Crystal; Symmetry; Functional; V/N [Å3/atom]; measured
monoclinic NaH3Se2O6; P21/c, #14; GGA-PBEsol; 12; -
orthorhombic Rb2CuCl4 (rubidium copper chloride); Cmce, #64; DFT-LDA; 25; volume = 28.70 Å³/atom (diffraction)
Rh2Si; Pnma; vdW-DF3-opt2; 13; -
orthorhombic Ho-Au compound HoAu3; Pmmn, #59; vdW-DF2; 23; volume = 19.13 Å³/atom (diffraction)
rhombohedral KAl3(SO4)2(OH)6; R-3m, #166; vdW-DF-cx; 9; volume = 9.32 Å³/atom (diffraction)
pyrite-type PtSb2; Pa-3; OFR2; 23; volume = 22.28 Å³/atom (diffraction)
CsCl-type CsBr; -; revPBE; 47; -
monoclinic Ta-Pt compound TaPt3; P21/m, #11; r2SCAN-L; 16; volume = 15.35 Å³/atom (diffraction)